DFT results

1. cerium hexaboride (Pm3̄m): PBE bulk modulus 171 GPa [experiment: bulk modulus 168 GPa (simple cubic hexaboride, 300 K, ultrasound)]
2. Be₂Zn₂S₃Se (P3m1): PBE elastic Debye temperature 408.1 K
3. NaFeH₄ (Cmmm): rev-vdW-DF2 density 2.457 g/cm³, mean distance to the nearest neighbour 1.701 Å, lattice constant a 6.448 Å, lattice constant b 6.612 Å, lattice constant c 2.627 Å, mean distance from the Na site to its 4 nearest neighbours 2.106 Å
4. AlB₃N₂P₂ (Cm): rev-vdW-DF2 mean distance from the Al site to its 4 nearest neighbours 1.993 Å
5. PbCdSe₂ (P3m1): PBEsol lowest optical phonon at the zone centre (negative if imaginary) 10.78 cm⁻¹
6. B₂CS (R3m), external pressure of 4.5 GPa: r²SCAN hole mass (harmonic mean over directions) 0.362 m_e
7. platinum dibismuthide (P31m): PBE volume 28 Å³ per atom [experiment: PtBi2 (Pa-3): volume 25.08 Å³/atom (diffraction)]
8. Co2TiWO8 (Amm2): PET-OMat-S (machine-learned potential) (remark: not the ground state) bulk modulus 62 GPa
9. nickel disilicide (Fm3̄m): PBEsol elastic constant C44 75.86 GPa, Poisson's ratio (Hill average) 0.352, longitudinal speed of sound in a polycrystal 6.847 km/s, transverse speed of sound in a polycrystal 3.275 km/s, elastic Debye temperature 465.8 K
10. TaSi2C3 (Imm2): LDA (remark: doubtful: it includes the strain energy of another functional's geometry) energy of formation 0.1 eV per atom
11. Cd₃ZnS₃Se (R3m): PET-OMat-S+D3(BJ) (machine-learned potential) shear modulus (Hill average) 19.09 GPa, Young's modulus (Hill average) 51.77 GPa, elastic constant C11 90.10 GPa, elastic constant C12 45.60 GPa, elastic constant C13 42.23 GPa, elastic constant C33 98.21 GPa
12. PtNiGeSi (Pm), -2% (010) biaxial strain: PET-OMat-S (machine-learned potential) energy relative to the unstrained cell 6.325 meV/atom, mean in-plane stress, positive in tension -3.487 GPa
13. In₂AgSn (P4/mmm): PBE volume 24 Å³ per atom
14. MnCoNi₂ (Pmmm): PBEsol volume 11 Å³ per atom
15. Pb₃Hg₂Te₅ (C2/m): r²SCAN density of states within about 0.2 eV of the Fermi level 0.236 states/eV per atom
16. Sr2PbSnF8 (P4mm), on the lattice of Ba2PbSnF8: HSE06@PBE computed smallest direct gap 4.447 eV
17. Zr4WC5 (R-3m), +1.5% uniaxial strain along [0001]: MACE-MPA-0 (machine-learned potential) volume 13 Å³ per atom
18. Sc₄InN₅ (Immm), +2.4% strain along [001], no Poisson relaxation: GLLB-SC hole mass (harmonic mean over directions) 0.467 m_e
19. Ni4SiGe3 (Pm), +2% biaxial strain in the (001) plane: r²SCAN lattice constant a 5.389 Å, lattice constant b 3.468 Å, lattice constant c 5.643 Å, density 7.570 g/cm³, mean distance to the nearest neighbour 2.321 Å, shortest distance from Ni to its first shell of neighbours 2.267 Å
20. CrAl₂N₃ (Pmmn), cell parameters taken from TiAl₂N₃: PBE largest spin moment on one atom 2.886 μB
21. Sc₂GaAlN₄ (P3m1): RPBE+SOC computed smallest direct gap 2.918 eV
22. Al₄Se₃S (P3m1), under uniaxial strain of +0.5% in the [112̄0] direction: PBE+D3(BJ) volume 24 Å³ per atom
23. Na₃Ag₂ (P4/mmm): PBEsol volume 24 Å³ per atom
24. Pb₇S₆Se (C2/m), under uniaxial strain of +1% in the [001] direction: r²SCAN longest distance from Pb to its first shell of neighbours 3.061 Å, mean transverse strain -0.338 %